First-principles data

crystal, space group, experiment, method, remark, result
InAl2PSb2, "Cm, No. 8", -, HSE06 hybrid DFT, -, atomic volume 28 Å3/atom
platinum(IV) selenide, "Fd-3m, No. 227", PtSe2 (P-3m1): volume 20.18 Å³/atom (diffraction), r2SCAN meta-GGA, -, atomic volume 24 Å3/atom
Ba3SiSe3SO, Cm, -, MACE-MPA-0 (machine-learned potential), -, transverse elastic wave velocity in the polycrystal 1.836 km/s; ΘD (elastic) 195.4 K
LuRhH6, "R-3m, No. 166", -, revTPSS, doubtful: the result may have an error that comes from the set-up or the analysis, calculated minimum direct band gap 2.032 eV